First-principles data

We ran HSEsol on a two-dimensional structure of CoCl2 (P-3m1, No. 164) (2 monolayers) and found that its electron affinity is 4.18 eV.
When Y2Cl3(010) surface (C2/m, No. 12) (7.7 Å thick) is calculated with PBE, the electron affinity is 2.74 eV.
When Ta2O5(001) surface (C2/m, No. 12) (6.9 Å thick) is calculated with HSE06@PBE, the electron affinity is 3.07 eV. When Ta2O5 (phase not stated) is measured, the electron affinity is 3.3 eV.
When a two-dimensional structure of In2Sb4Se6Te3 is calculated with PBE+D3(BJ), the electron affinity is 5.09 eV.
We ran r2SCAN+D4 on a two-dimensional structure of InGaSSe (R3m, No. 160) (3 monolayers) (remark: doubtful) and found that its electron affinity is 3.87 eV.
When NaCl-type CaS(001) surface (8.5 Å thick) is calculated with HSE03, the electron affinity is 1.97 eV.
When the (100) surface of SrCu2S2 (I4/mmm) (11.2 Å film) is calculated with LDA, the electron affinity is 3.48 eV.
We ran PBE+D3 on a two-dimensional structure of MgZnCl4 (C2/m, No. 12) (2 monolayers) and found that its electron affinity is 3.38 eV.
When the (100) surface of BiCuSeO (P4/nmm) (4.0 Å film) is calculated with HSEsol, the electron affinity is 3.41 eV.
When the (110) surface of zinc-blende GaP (F-43m) (3.9 Å film) is calculated with HSE06@PBE, the electron affinity is 3.44 eV. Experiment gives it an electron affinity of 3.74 eV ((110) face, photoemission ionisation energy less the band gap).
We ran PBE on the (11-20) surface of GeSi2 (P3m1) (5.8 Å film, hydrogen-capped) and found that its electron affinity is 3.26 eV.
We ran r2SCAN on rock-salt ScN(001) surface (Fm-3m, No. 225) (13.5 Å thick) and found that its electron affinity is 3.41 eV.
When HfZrO4(100) surface (Cmmm, No. 65) (10.3 Å thick) is calculated with HSE06, the electron affinity is 3.87 eV.
We ran optB88-vdW on a two-dimensional structure of 1T-PtSSe (1-layer) (remark: doubtful) and found that its electron affinity is 5.04 eV.
We ran r2SCAN+rVV10 on a sheet of 1T-HfSe2 (P-3m1) (4 layers) and found that its electron affinity is 5.04 eV.
When MgSiO3(100) surface (C2/m, No. 12) (10.3 Å thick) is calculated with PBEsol, the electron affinity is 3.31 eV.
When a two-dimensional structure of TiAsI (P3m1, No. 156) (1-layer) is calculated with LDA (remark: doubtful), the electron affinity is 4.78 eV.
When a sheet of HfZrS4 (P2/m) (1 layer) is calculated with HSE06, the electron affinity is 5.03 eV.
When wurtzite ZnSe(11-20) surface (4.0 Å thick) is calculated with HSE06@PBE, the electron affinity is 2.97 eV. In experiments on ZnSe (F-43m), the electron affinity is 4.06 eV.
When a two-dimensional structure of InAl2Se2S is calculated with PBE (remark: doubtful), the electron affinity is 4.01 eV.
We ran PBEsol on Zn5S4Te(100) surface (I-4m2, No. 119) (7.8 Å thick) (remark: doubtful: the cells may differ in a second way, such as a distortion that only some of them made, so their differences needn't come from the stated change) and found that its electron affinity is 3.63 eV.
When Li2PdO2(010) surface (Immm, No. 71) (5.7 Å thick) is calculated with HSE06@PBE, the electron affinity is 2.40 eV.
We ran HSE06@PBE on a two-dimensional structure of Sn3S5Se (R3, No. 146) (3 monolayers) (remark: doubtful) and found that its electron affinity is 5.21 eV.
We ran PBEsol on orthorhombic SnF2(001) surface (12.3 Å thick) and found that its electron affinity is 2.25 eV.
When a two-dimensional structure of Sb3GaSe4Te2 (Cm, No. 8) (1-layer) is calculated with LDA (remark: doubtful), the electron affinity is 4.95 eV.
When PbTe(110) surface (Fm-3m, No. 225) (13.5 Å thick) is calculated with RPBE, the electron affinity is 3.54 eV. Measurements on PbTe (Fm-3m) find an electron affinity of 4.7 eV.
We ran PBEsol on S substituting for Te (site 2 of 6) in a sheet of Bi2InSbTe6 (1 in 12) (remark: doubtful) and found that its electron affinity is 4.76 eV.
We ran PBEsol on zinc-blende AlAs(110) surface (F-43m, No. 216) (6.1 Å thick) and found that its electron affinity is 5.20 eV. When AlAs (zincblende, F-43m) is measured, the electron affinity is 3.51 eV (298 K).
When the (11-20) surface of SnSi3 (R3m) (4.0 Å film, hydrogen-capped) is calculated with PBEsol, the electron affinity is 3.07 eV.
We ran PW91 on AgInTe2(11-20) surface (R3m, No. 160) (8.8 Å thick) and found that its electron affinity is 4.37 eV.
We ran PBE0@PBE on RbKCl2(11-20) surface (R-3m, No. 166) (11.3 Å thick) and found that its electron affinity is 0.83 eV.
We ran revPBE on Sb4S3Te3(010) surface (C2/m, No. 12) (4.1 Å thick) and found that its electron affinity is 3.13 eV.